First-principles data

* orthorhombic dinitrogen trioxide (N2O3) in P212121: HSE06+D3 volume per atom 15.1 Å^3/atom [experimental value: volume 14.18 Å³/atom (diffraction)]
* orthorhombic Ga5Ho3 in Cmcm, (1 1 1) surface plane: r²SCAN work function Φ 3.33 eV